Hf2NbCN2 (I4mm) by HSE12s+SOC → computed band gap 0.00 eV
Si (Ia-3) by LDA → volume per atom 17.9 A^3/atom [measured: volume = 18.26 Å³/atom (diffraction)]
MnAu2Ga (Fm-3m), +2.4% axial strain in the [110] direction by GGA-PBEsol (remark: without LO-TO splitting) → highest-frequency Γ mode without LO–TO splitting 176 cm⁻¹
Mg2Pd2Al (Immm) by MACE-MPA-0 (machine-learned potential) → isotropic shear modulus μ (Hill approximation) 30.96 GPa, Young's modulus E in the Hill approximation 82.33 GPa, Voigt-Reuss-Hill Poisson ratio ν_VRH 0.330, isotropic aggregate VP 4.746 km/s, transverse sound velocity vt of the polycrystalline aggregate 2.393 km/s, Debye temperature from elastic wave velocities 306.5 K
ordered Sr0.8Ca0.2O (I4/m) by r²SCAN → average high-frequency dielectric constant 3.523, orientationally averaged refractive index in the long-wavelength limit 1.877, ne − no -0.001
Hf2RuN3 (Immm) by PET-MAD-S 1.6 (machine-learned potential) → E_form -1.21 eV/atom
MoP (molybdenum phosphide) (P63/mmc) by GGA-PBEsol (remark: without LO-TO splitting) → highest-frequency Γ mode without LO–TO splitting 461 cm⁻¹ [measured: MoP (P-6m2): highest zone-centre phonon = 409 cm⁻¹ (single crystal, Raman at room temperature)]
ordered BaGa0.5Al0.5 (R3m), +4.5% isotropic strain within the (0001) plane by r²SCAN → volume per atom 44.0 A^3/atom
CdMgSSe (Pmn21) by optB88-vdW (remark: doubtful: it includes the strain energy of another functional's geometry) → E_form -1.07 eV/atom
HfNbC2 (R-3m), +2% biaxial strain in the (11-20) plane by HSEsol → average electron speed at the Fermi level 7.274 10⁵ m/s
Mg4ZnS3Se2 (R3m), +1% isotropic strain within the (0001) plane by r²SCAN → volume per atom 23.7 A^3/atom
Ga4SbAs3 (Cm) by MACE-MPA-0 (machine-learned potential) → maximum phonon frequency at Γ (simulation cell) 235.2 cm⁻¹, mixing energy relative to GaAs and GaSb in the P63mc structure 24.04 meV per atom
AgPt2Zn (I-4m2) by PET-OMat-S (machine-learned potential) → isotropic shear modulus μ (Hill approximation) 36.68 GPa, Young's modulus E in the Hill approximation 102.3 GPa, elastic constant C11 188.4 GPa, elastic constant C12 143.5 GPa, elastic constant C13 148.3 GPa, elastic constant C33 191.6 GPa
Hf2ZrAlC4 (Pmmm) by GGA-PBEsol → E_form -0.51 eV/atom
stannite CZTSe by HISS → computed band gap 1.22 eV [measured: Cu2ZnSnSe4 (kesterite, I-4): band gap = 1.05 eV (direct, at zone centre, diffuse reflectance and transmission)]
Y4BiAsO4 (Cmmm) by HSE12s → computed band gap 0.00 eV